With DFT (LDA), we obtain for ScNbCo₂Sb₂ (112̄0) in R3m (thickness t = 8.3 Å) a mean nearest-neighbour (NN) spacing of 2.429 angstrom, a film thickness (nucleus to nucleus) of 6.658 angstrom and a closest atom–atom distance of 2.301 angstrom.
Calculations on a 2D sheet of ordered W₀.₅Mo₀.₅O₃ in Pmn2₁ (layer number N = 1) with rev-vdW-DF2 yield a hole eff. mass (directional harmonic avg.) of 1.200 m_e.
With DFT-r2SCAN, we obtain for a neutral Al-on-Ag antisite in AgAl6 in C2/m (28-atom cell, Al-rich) (remark: doubtful: it includes the strain energy of another functional's geometry) an E_form of -0.07 eV.
With mBJ, we obtain for InAl₃As₂Sb₂ in Pm an electron effective mass m* of 0.26 m_e.
Calculations on YBi₂SbS₆ in Cm with HSE06@PBE yield a theoretical min. direct gap of 1.672 eV.
With DFT-r2SCAN, we obtain for the (10-10) surface of Ti2CN in R-3m (5.2 Å film) a surface energy σ of 3.77 J/m².
With DFT (LDA), we obtain for WVO4 in Cmmm a V/N of 10.1 A^3/atom.
When Mn3O4 (I41/amd) is measured, the ordered moment is 4.2 μB (give or take 0.1, for Mn²⁺ on the tetrahedral site, the largest, at 10 K, by neutron diffraction, on a powder of the natural mineral). Calculations on Mn₃O₄ in I4₁/amd with HSE03 (remark: not the ground state) yield a theoretical maximum bandgap in the neighbourhood of the Fermi energy of 1.957 eV, a theoretical energy gap between occupied and unoccupied states of 1.957 eV and a maximum spin magnetic moment on a single atom of 4.511 μB.
With DFT-PBE, we obtain for InSb-I (110) (thickness t = 9.4 Å) a surface energy σ of 0.34 J/m².
With DFT (LDA), we obtain for Hg₄SnGeSe₈ in C2 (remark: doubtful: it includes the strain energy of another functional's geometry) a formation energy per atom of -0.20 eV atom⁻¹.
With DFT-PBEsol, we obtain for MgCdZn2SeS3 in Cm a mean interatomic distance between selenium and its 4 nearest neighbouring atoms of 2.491 angstrom and a mean interatomic distance between sulfur and its 4 nearest neighbouring atoms of 2.415 angstrom.
Calculations on HfZr₂S₆ (0001) in P3̄m1 (thickness t = 8.7 Å) with SCAN (remark: doubtful: it includes the strain energy of another functional's geometry) yield a surface energy σ of 0.70 J/m².
With DFT-PBE, we obtain for the neutral point defect Va_S (next to 5 Mg and 1 Zn) in ordered Mg₀.₈Zn₀.₂S in C2/m (30-atom supercell) a mean radial shift ⟨Δr⟩ of the defect's first neighbours (negative if inward) of -0.093 angstrom and a max. displacement of host atoms of 1.240 angstrom.
With DFT-PBE, we obtain for a neutral Na vacancy (site 4 of 4) in Na6Cl5Br in P2/m (24-atom cell) a net spin magnetic moment per cell of 1 μB and a maximum spin magnetic moment on a single atom of 0.179 μB.
With DFT-HSE06, we obtain for ordered Sc₀.₅Al₀.₅N in Cm a theoretical band gap E_g of 1.66 eV.
With DFT-PBE, we obtain for TaReS₂Te₂ (110) in Imm2 (thickness t = 15.3 Å) an E_vac − E_F of 4.66 eV.
With PBE+rVV10L, we obtain for a (100) film of CoPt2Ni3 (about 13 Å thick (on the ordered crystal's own axes), with Ru for the outermost Pt) a near-Fermi-level density of states (DOS, window half-width ≈ 0.2 eV) of 1.411 states/eV per atom, a spin polarization ratio near the Fermi energy of -43.51 % and a maximum spin magnetic moment on a single atom of 1.966 μB.
With DFT-r2SCAN, we obtain for NbPt₂Si₃ in Pmc2₁ a near-Fermi-level density of states (DOS, window half-width ≈ 0.4 eV) of 0.292 states/eV per atom.
With RPBE, we obtain for the (110) surface of Fe4Ni3 in C2/m (11.8 Å film) a near-Fermi-level density of states (DOS, window half-width ≈ 0.2 eV) of 0.959 states/eV per atom, a spin polarization ratio near the Fermi energy of -66.46 % and a maximum spin magnetic moment on a single atom of 2.827 μB.
Calculations on the point defect Te_I in Na₃Cl₂I in P3̄m1 (1 in every 4, with +2.4% equibiaxial strain parallel to (0001) in the ordered crystal's frame) with HSEsol yield a theoretical maximum bandgap in the neighbourhood of the Fermi energy of 2.470 eV, a theoretical energy gap between occupied and unoccupied states of 0.000 eV and a maximum spin magnetic moment on a single atom of 0.454 μB.
Calculations on ordered InP₀.₅Sb₀.₅ (112̄0) in P3m1 (thickness t = 6.7 Å) with DFT-PBE yield an ionization potential (IP) of 5.00 eV.
Calculations on a 2D sheet of CdHgPCl in R3m (3L) with r²SCAN+D3(BJ) (remark: doubtful: the k-mesh, or the interpolation on it, may be too coarse) yield an E_vac − E_F of 4.11 eV.
Calculations on a 2D sheet of PtSSe in P3m1 (3L) with rev-vdW-DF2 (remark: doubtful) yield a conduction band minimum below the vacuum level of 4.56 eV.
Calculations on L11 NiCu (101̄0) (thickness t = 5.6 Å) with DFT (LDA) yield an E_vac − E_F of 5.17 eV.